Simulation summary

- orthorhombic Mn₅Co₆Ga [Cmmm, No. 65]: phonons alone in PBEsol, with the spins held in order, at 300 K phonon contribution to the electrical resistivity at 300 K 33.76 μΩ·cm
- trigonal MgNi₂Sn₂ [P-3m1, No. 164], spin-orbit: if heavy: the Boltzmann equation for a metal (on r2SCAN's electron-phonon coupling, with PBEsol's spin-orbit correction) phonon contribution to the electrical resistivity at 300 K 8.71 μΩ·cm, ρph(300 K) along the best-conducting direction (r2SCAN, SOC-corrected where applicable) 6.21 μΩ·cm, maximum-to-minimum directional resistivity ratio from r2SCAN with any spin-orbit coupling correction 1.76, electron λ_mfp (300 K, r2SCAN, any SOC correction applied) 23.3 nm, Drude relaxation time at 300 K (r2SCAN, with any spin-orbit correction) 27.7 fs, r2SCAN square-wire resistivity ρ (w = 8 nm, T = 300 K, any SOC correction included) 16.9 μΩ·cm
- rhombohedral Nb₂VC₂ [R3m, No. 160], spin-orbit: if heavy: phonons alone in r2SCAN, at 300 K phonon contribution to the electrical resistivity at 300 K 18.12 μΩ·cm, electron λ_mfp (300 K, r2SCAN, any SOC correction applied) 6.9 nm
- tetragonal Tm₂CdIn₅ [P4/mmm, No. 123], spin-orbit: if heavy: phonons alone in r2SCAN, at 300 K phonon contribution to the electrical resistivity at 300 K 13.02 μΩ·cm, electron λ_mfp (300 K, r2SCAN, any SOC correction applied) 12.1 nm
- AlB2-type NbB₂, spin-orbit: if heavy: phonons alone in r2SCAN, at 300 K phonon contribution to the electrical resistivity at 300 K 9.96 μΩ·cm, electron λ_mfp (300 K, r2SCAN, any SOC correction applied) 6.6 nm [experiment: resistivity = 12 μΩ cm (C32, hexagonal)]
- cubic ScRu₂Al [Fm-3m, No. 225], spin-orbit: if heavy: phonons alone in r2SCAN, at 300 K phonon contribution to the electrical resistivity at 300 K 20.24 μΩ·cm, electron λ_mfp (300 K, r2SCAN, any SOC correction applied) 3.6 nm
- LaYPd4 [F-43m], spin-orbit: if heavy: phonons alone in r2SCAN, at 300 K phonon contribution to the electrical resistivity at 300 K 59.12 μΩ·cm, electron λ_mfp (300 K, r2SCAN, any SOC correction applied) 5.6 nm
- cubic Co₂FeGa [Fm-3m, No. 225]: phonons alone in PBEsol, with the spins held in order, at 300 K phonon contribution to the electrical resistivity at 300 K 6.09 μΩ·cm, phonon-limited electron MFP at 300 K 22.1 nm [experiment: resistivity = 20 μΩ cm (polycrystal, 295 K, DC four-terminal)]
- ScFe10Si2 [C2/m]: phonons alone in PBEsol, with the spins held in order, at 300 K phonon contribution to the electrical resistivity at 300 K 87.20 μΩ·cm, phonon-limited electron MFP at 300 K 2.7 nm
- B2 TiRu, spin-orbit: if heavy: phonons alone in r2SCAN, at 300 K phonon contribution to the electrical resistivity at 300 K 5.27 μΩ·cm, electron λ_mfp (300 K, r2SCAN, any SOC correction applied) 37.4 nm
- tetragonal Mn₃Co₄Ga [I4/mmm, No. 139]: phonons alone in PBEsol, with the spins held in order, at 300 K phonon contribution to the electrical resistivity at 300 K 40.01 μΩ·cm
- MnCo3Ge2 [P-3m1]: phonons alone in PBEsol, with the spins held in order, at 300 K phonon contribution to the electrical resistivity at 300 K 19.49 μΩ·cm
- MgTi3N4 [Pm-3m], spin-orbit: if heavy: phonons alone in r2SCAN, at 300 K phonon contribution to the electrical resistivity at 300 K 20.44 μΩ·cm, electron λ_mfp (300 K, r2SCAN, any SOC correction applied) 5.6 nm
- orthorhombic HfVIr [Cmcm, No. 63], spin-orbit: if heavy: the Boltzmann equation for a metal (on r2SCAN's electron-phonon coupling, with PBEsol's spin-orbit correction) phonon contribution to the electrical resistivity at 300 K 109.56 μΩ·cm, ρph(300 K) along the best-conducting direction (r2SCAN, SOC-corrected where applicable) 86.10 μΩ·cm, maximum-to-minimum directional resistivity ratio from r2SCAN with any spin-orbit coupling correction 1.73, electron λ_mfp (300 K, r2SCAN, any SOC correction applied) 2.6 nm, Drude relaxation time at 300 K (r2SCAN, with any spin-orbit correction) 8.2 fs, r2SCAN square-wire resistivity ρ (w = 8 nm, T = 300 K, any SOC correction included) 112.6 μΩ·cm
- cubic Fe₄Co₈Ga₃Ge [Pm-3m, No. 221]: phonons alone in PBEsol, with the spins held in order, at 300 K phonon contribution to the electrical resistivity at 300 K 6.53 μΩ·cm, phonon-limited electron MFP at 300 K 22.1 nm
- rock-salt ScS [Fm-3m], spin-orbit: if heavy: phonons alone in r2SCAN, at 300 K phonon contribution to the electrical resistivity at 300 K 31.75 μΩ·cm, electron λ_mfp (300 K, r2SCAN, any SOC correction applied) 2.8 nm [experiment: resistivity = 20 μΩ cm (300 K)]
- orthorhombic Ti₄BN₂ [Cmcm, No. 63], spin-orbit: if heavy: phonons alone in r2SCAN, at 300 K phonon contribution to the electrical resistivity at 300 K 35.12 μΩ·cm, electron λ_mfp (300 K, r2SCAN, any SOC correction applied) 5.1 nm
- rhombohedral MnCo₅Al₄ [R-3m, No. 166]: phonons alone in PBEsol, with the spins held in order, at 300 K phonon contribution to the electrical resistivity at 300 K 47.36 μΩ·cm, phonon-limited electron MFP at 300 K 6.6 nm
- InTe [Fm-3m], spin-orbit: if heavy: the Boltzmann equation for a metal (on r2SCAN's electron-phonon coupling, with PBEsol's spin-orbit correction) phonon contribution to the electrical resistivity at 300 K 24.54 μΩ·cm, ρph(300 K) along the best-conducting direction (r2SCAN, SOC-corrected where applicable) 24.54 μΩ·cm, maximum-to-minimum directional resistivity ratio from r2SCAN with any spin-orbit coupling correction 1.00, electron λ_mfp (300 K, r2SCAN, any SOC correction applied) 5.2 nm, Drude relaxation time at 300 K (r2SCAN, with any spin-orbit correction) 4.6 fs, r2SCAN square-wire resistivity ρ (w = 8 nm, T = 300 K, any SOC correction included) 34.8 μΩ·cm
- tetragonal Ca₂HoZn₃ [P4/mmm, No. 123], spin-orbit: if heavy: phonons alone in r2SCAN, at 300 K phonon contribution to the electrical resistivity at 300 K 26.38 μΩ·cm, electron λ_mfp (300 K, r2SCAN, any SOC correction applied) 5.3 nm
- orthorhombic MnIr₂ [Immm, No. 71]: phonons alone in PBEsol, with the spins held in order, at 300 K phonon contribution to the electrical resistivity at 300 K 18.12 μΩ·cm, phonon-limited electron MFP at 300 K 5.1 nm
- NiAl2 [Fm-3m], spin-orbit: if heavy: phonons alone in r2SCAN, at 300 K phonon contribution to the electrical resistivity at 300 K 5.42 μΩ·cm, electron λ_mfp (300 K, r2SCAN, any SOC correction applied) 14.2 nm
- hexagonal NbMoGaC [P6₃mc, No. 186], spin-orbit: if heavy: phonons alone in r2SCAN, at 300 K phonon contribution to the electrical resistivity at 300 K 36.50 μΩ·cm, electron λ_mfp (300 K, r2SCAN, any SOC correction applied) 3.7 nm
- hexagonal HfTiN₂ [P6₃/mmc, No. 194], spin-orbit: if heavy: the Boltzmann equation for a metal (on r2SCAN's electron-phonon coupling, with PBEsol's spin-orbit correction) phonon contribution to the electrical resistivity at 300 K 46.16 μΩ·cm, ρph(300 K) along the best-conducting direction (r2SCAN, SOC-corrected where applicable) 26.57 μΩ·cm, maximum-to-minimum directional resistivity ratio from r2SCAN with any spin-orbit coupling correction 2.75, electron λ_mfp (300 K, r2SCAN, any SOC correction applied) 4.6 nm, Drude relaxation time at 300 K (r2SCAN, with any spin-orbit correction) 9.5 fs, r2SCAN square-wire resistivity ρ (w = 8 nm, T = 300 K, any SOC correction included) 34.4 μΩ·cm
- orthorhombic Ca₃ZnGe₃ [Imm2, No. 44], spin-orbit: if heavy: phonons alone in r2SCAN, at 300 K phonon contribution to the electrical resistivity at 300 K 66.43 μΩ·cm, electron λ_mfp (300 K, r2SCAN, any SOC correction applied) 5.9 nm
- CaNi5Si2 [I4/mmm], spin-orbit: if heavy: phonons alone in r2SCAN, at 300 K phonon contribution to the electrical resistivity at 300 K 11.83 μΩ·cm, electron λ_mfp (300 K, r2SCAN, any SOC correction applied) 14.7 nm
- trigonal Zr₃Tc₂Pd [P-3m1, No. 164], spin-orbit: if heavy: phonons alone in r2SCAN, at 300 K phonon contribution to the electrical resistivity at 300 K 19.76 μΩ·cm, electron λ_mfp (300 K, r2SCAN, any SOC correction applied) 9.8 nm
- VFe4Co [P3m1]: phonons alone in PBEsol, with the spins held in order, at 300 K phonon contribution to the electrical resistivity at 300 K 28.71 μΩ·cm, phonon-limited electron MFP at 300 K 3.8 nm
- Hf2NbC3 [Immm], spin-orbit: if heavy: the Boltzmann equation for a metal (on r2SCAN's electron-phonon coupling, with PBEsol's spin-orbit correction) phonon contribution to the electrical resistivity at 300 K 21.40 μΩ·cm, ρph(300 K) along the best-conducting direction (r2SCAN, SOC-corrected where applicable) 20.15 μΩ·cm, maximum-to-minimum directional resistivity ratio from r2SCAN with any spin-orbit coupling correction 1.19, electron λ_mfp (300 K, r2SCAN, any SOC correction applied) 6.3 nm, Drude relaxation time at 300 K (r2SCAN, with any spin-orbit correction) 8.0 fs, r2SCAN square-wire resistivity ρ (w = 8 nm, T = 300 K, any SOC correction included) 27.6 μΩ·cm
- hexagonal LaPd₅ [P6/mmm, No. 191], spin-orbit: if heavy: phonons alone in r2SCAN, at 300 K phonon contribution to the electrical resistivity at 300 K 47.74 μΩ·cm, electron mean free path at 300 K 3.4 nm
- orthorhombic Tc₂Fe₃Al₃ [Immm, No. 71]: phonons alone in PBEsol, with the spins held in order, at 300 K phonon contribution to the electrical resistivity at 300 K 82.16 μΩ·cm
- monoclinic Y₆Se₂S₃ [C2/m, No. 12], spin-orbit: if heavy: phonons alone in r2SCAN, at 300 K phonon contribution to the electrical resistivity at 300 K 51.98 μΩ·cm, electron λ_mfp (300 K, r2SCAN, any SOC correction applied) 5.6 nm